With HISS, we obtain for GeO4V (I-4) ([001] axis strained by -3%, remaining dimensions unchanged) (remark: without LO-TO splitting) a top zone-centre optical mode of 1018 1/cm.
With HSE, we obtain for Mg2P2Sr (P-3m1) ([0001] axis strained by +2.4%, remaining dimensions unchanged) a calculated energy gap of 2.1 eV.
With r2SCAN-L, we obtain for Ag3Sb (Pmmn) an enthalpy of formation of 0.0 eV/atom. Experiment gives it a formation enthalpy of 0.841 kJ/mol (extrapolated from 350–500 K, at 298 K, by a solid-state galvanic cell).
With r²SCAN, we obtain for HfNbRu4Ti2 (P4/mmm) a mean atomic volume of 15 Å³ per atom.
With GGA-PBEsol, we obtain for Ge2Si4Ta2Ti (C222) a mean density of states in a window of roughly ±0.2 eV centred on EF of 0.252 states/eV per atom, a Voigt–Reuss–Hill shear modulus of 135.3 GPa, a Young's modulus E in the Hill approximation of 321.9 GPa, a Poisson's ratio (Voigt–Reuss–Hill average) of 0.190, a polycrystalline P-wave velocity of 6.481 km/s and a vt (polycrystal) of 4.009 km/s.
Calculations on NaLuO2 (P63/mmc) (+2% uniaxial strain along [1-100]) with r2SCAN+rVV10 yield a strain energy of 3.790 meV/atom and a stress along the uniaxial loading direction (positive for tension) of 4.617 GPa.
With EV93, we obtain for AuRuVZn (F-43m) a mean density of states in a window of roughly ±0.2 eV centred on EF of 0.983 states/eV per atom, a Fermi velocity averaged over the Fermi surface of 2.389 10⁵ m/s, a near-EF spin polarization of 41.13 % and a largest local magnetic moment (spin contribution) of 1.460 μB.
With rVV10, we obtain for GaSc3SeTe5 (Pm) a mean atomic volume of 30 Å³ per atom.
With DFT-LDA, we obtain for GaNaSTe (Cc) (remark: doubtful: it includes the strain energy of another functional's geometry) an enthalpy of formation of -0.8 eV/atom.
Calculations on AgGaSiSe4 (I-4) with GGA-PBEsol yield a static relative permittivity of 10.
With vdW-DF3-opt1, we obtain for Ag4SiGeSeS5 (Cm) a mean density of states in a window of roughly ±0.4 eV centred on EF of 0.101 states/eV per atom.
With r2SCAN+D3(BJ)-ATM, we obtain for Si5C3 (R3m) (-1% uniaxial strain along [0001]) a mean atomic volume of 12 Å³ per atom.
Calculations on ordered Sc0.25In0.25Al0.5N (C2/m) with HSE06+BSE yield a real part of the complex refractive index at 589 nm with excitonic effects of 2.677.
With r²SCAN, we obtain for SnTi3 (Pm-3m) (remark: without LO-TO splitting) a top zone-centre optical mode of 249 1/cm.
Calculations on ordered AlAs0.5Sb0.5 (R3m) (+1% [11-20] uniaxial strain) with HSE yield a calculated smallest valence-to-conduction band gap at the same k-point of 1.071 eV.
With vdW-DF-C09, we obtain for GaGe2SnSr2Zn4 (Amm2) a mean density of states in a window of roughly ±0.2 eV centred on EF of 0.209 states/eV per atom.
Calculations on ordered KLiSe0.5Te0.5 (P4mm) (+2.4% [110] uniaxial strain) with mBEEF yield a mean atomic volume of 27 Å³ per atom.
With r²SCAN, we obtain for ordered Hg0.2Zn0.8Te0.8S0.2 (I-4) a bulk modulus of 52 GPa.
With LC-ωPBE, we obtain for ordered Sr0.5Ca0.5HfN2 (P4mm) (under biaxial strain of +0.8% in the (001) plane) a calculated smallest valence-to-conduction band gap at the same k-point of 7.663 eV.
Calculations on 1T-HfS2 (under an applied pressure of 1.5 GPa) with PBEsol on HSE06 bands+SOC yield a one-third of the trace of the electron mobility tensor at 300 K of 33.83 cm2/V·s, an electron mobility in the ab plane at 300 K of 43.30 cm2/V·s, a μh (300 K, directional average) of 33.53 cm2/V·s, a 300 K ab-plane hole mobility μh of 13.82 cm2/V·s and a c-axis hole mobility at 300 K of 72.96 cm2/V·s.
Calculations on ordered AlP0.25As0.5Sb0.25 (I-42m) with GGA-PBEsol yield an effective mass of electrons of 0.23 m0.
Calculations on rutile O2Sn (P4_2/mnm) (under biaxial strain of +2.4% in the (110) plane) with PET-OMAD-S (machine-learned potential) yield a strain energy of 19.84 meV/atom and a mean in-plane stress σ∥ (positive = tensile) of 10.36 GPa.
With HSE, we obtain for Cu6TaVZn4 (I4/mmm) (applied [110]–[001] shear of +1.2%) a calculated energy gap of 0.0 eV.
Calculations on La3BiO3 (C2/m) with HSE yield a mean atomic volume of 22 Å³ per atom.
Calculations on GaN2Ti (P4/mmm) with DFT-LDA yield a mean density of states in a window of roughly ±0.4 eV centred on EF of 0.333 states/eV per atom.
With PBEsol+U, we obtain for AgCu2AsO4 (I-42m) a mean density of states in a window of roughly ±0.2 eV centred on EF of 0.334 states/eV per atom.
With HSE, we obtain for ordered In0.8Ga0.2P0.8Sb0.2 (Imm2) (under an applied pressure of 6 GPa) (remark: without LO-TO splitting) a top zone-centre optical mode of 366 1/cm.
Calculations on GeMnRhTi (F-43m) with GGA-PBEsol yield a bulk modulus of 228 GPa.
Calculations on CsYTe2 (R3m) with r²SCAN (remark: without LO-TO splitting) yield a top zone-centre optical mode of 179 1/cm.
With DFT-LDA, we obtain for Bi4GeHg2Pb (I-4) a mean density of states in a window of roughly ±0.2 eV centred on EF of 0.250 states/eV per atom.
Calculations on LaNiO3 (Imma) with HSE yield a mean atomic volume of 11 Å³ per atom. In the lab, LaNiO3 (R-3c) shows a volume of 11.25 Å³/atom (diffraction).
Calculations on 3R-MoS2 (R3m) (+1.5% uniaxial strain along [11-20]) with BEEF-vdW (remark: without LO-TO splitting) yield a top zone-centre optical mode of 450 1/cm. Experiment gives unstrained MoS2 (P63/mmc) a highest zone-centre phonon of 470 cm⁻¹ (300 K, infrared reflectivity).